DFT results

When Hf4S3Se3Te2 (P3m1) is calculated with HSEsol, the calculated band gap is 0.00 eV.

When Ta3C2Si (P63/mmc) is calculated with r2SCAN+SOC, the calculated band gap is 0.00 eV.

We ran hybrid DFT (HSE06) on K2NaRhH6 (P-3m1) and found that its calculated band gap is 4.45 eV.

We ran hybrid DFT (HSE06) on CaWO4 (P2/c) and found that its calculated band gap is 4.97 eV.

We ran AM05 on Ag5BrI4 (I4/mmm) (+1% biaxial strain in the (110) plane) and found that its calculated band gap is 0.64 eV.

When PtPdSe4 (C2/m) (+0.75% (100) biaxial strain) is calculated with HISS, the calculated band gap is 0.00 eV.

When Sn4HfS4Se6 (P3m1) is calculated with MGGAC, the calculated band gap is 1.48 eV.

We ran hybrid DFT (HSE06) on Mg2CdSc6Hg3 (Cmmm) and found that its calculated band gap is 0.00 eV.

We ran vdW-DF-cx on scandium bromide (ScBr3) (R-3) and found that its calculated band gap is 2.91 eV. In the lab, it shows an optical gap of 3.5 eV (p to d band edge, approximate, optical absorption).

When FePTe (P21/c) is calculated with PBE0, the calculated band gap is 2.63 eV.

We ran v2-sregTM on ZnSnBi2 (I-42d) and found that its calculated band gap is 0.00 eV.

When indium disilicate (In2Si2O7) (P21/c) is calculated with DD-r2SCANH, the calculated band gap is 6.42 eV.

When wurtzite BP (P63mc) (+3% uniaxial strain along [11-20], other dimensions held) is calculated with DFT (PBEsol), the calculated band gap is 0.55 eV. When unstrained BP (adamantine, F-43m) is measured, the band gap is 2.0 eV (300 K).

When SrRhGe3 (I4mm) (pressure: 10 GPa) is calculated with DFT (PBEsol), the calculated band gap is 0.00 eV.

We ran DFT (r2SCAN) on Nb2B3 (Imm2) and found that its calculated band gap is 0.00 eV.

When AlB2-type CaSi2 (P6/mmm) is calculated with hybrid DFT (HSE06), the calculated band gap is 0.00 eV. In the lab, CaSi2 (3-layer polytype, R-3m) shows a band gap of 0 eV (metallic, no gap).

We ran DFT (r2SCAN) on YCuSe2 (P3m1) and found that its calculated band gap is 1.35 eV.

We ran hybrid DFT (HSE06) on WZn (P21/m) and found that its calculated band gap is 0.00 eV.

We ran DFT (r2SCAN) on Al3P2As (P-4m2) (pressure: 2 GPa) and found that its calculated band gap is 1.72 eV.

We ran QSGW on MgTe (Fm-3m) (at 2 GPa) and found that its calculated band gap is 1.66 eV. Measurements on MgTe (phase not stated) at ambient pressure find a band gap of 3.49 eV.

When CSi3 (Fmm2) is calculated with vdW-DF2, the calculated band gap is 0.00 eV.

When Y5AlSb6 (R3) is calculated with hybrid DFT (HSE06), the calculated band gap is 0.00 eV.

When LaRu2GeP (I4mm) is calculated with HISS+SOC, the calculated band gap is 0.00 eV.

When CoPt2Cu3 (Cmcm) is calculated with hybrid DFT (HSE06), the calculated band gap is 0.00 eV.

We ran hybrid DFT (HSE06) on ordered Si0.5Ge0.5 (R-3m) and found that its calculated band gap is 0.95 eV. When Si0.5Ge0.5 (alloy, amorphous) is measured, the optical gap is 1.43 eV (film, hydrogenated a-Si,Ge:H, about 50 at.% Ge, magnetron sputtered, Tauc plot).

When Cu2CdSiSSe3 (Cm) is calculated with DD-RSH-CAM, the calculated band gap is 2.15 eV.

When NbV2 (I41/amd) is calculated with r2SCAN+SOC, the calculated band gap is 0.00 eV.

We ran rVV10 on BiSbTe5 (Cm) ([010] axis strained uniaxially by -2%) and found that its calculated band gap is 0.33 eV.

We ran DD-r2SCANH on AgCuCdSiSe4 (I-4) and found that its calculated band gap is 1.47 eV.

We ran hybrid DFT (HSE06) on In2SnBi2 (C2/m) (+1% (100) biaxial strain) and found that its calculated band gap is 0.00 eV.

When Cd2Zn3S2Se3 (Imm2) (-2.25% uniaxial strain along [010], other dimensions held) is calculated with DFT (PBEsol), the calculated band gap is 1.02 eV.

We ran hybrid DFT (HSE06) on RbAsF4 (C2) and found that its calculated band gap is 6.24 eV.